barylite-1O (BaBe$_2$Si$_2$O$_7$); r²SCAN; volume: 11.2 Å³ per atom; vs observed: volume 11.16 Å³/atom (293 K, diffraction)